DFT results

We ran HSE on GaAl3N4 (Pmn21, No. 31) and found that its calculated least direct gap is 4.96 eV and its calculated band gap with spin-orbit coupling is 4.96 eV. In experiments on Al0.75Ga0.25N (alloy, wurtzite, P63mc), the band gap is 5.25 eV (film, 300 K, deep-UV photoluminescence).

When half-Heusler HfCoSb is calculated with r²SCAN, the calculated least direct gap is 2.05 eV and the calculated band gap with spin-orbit coupling is 1.27 eV.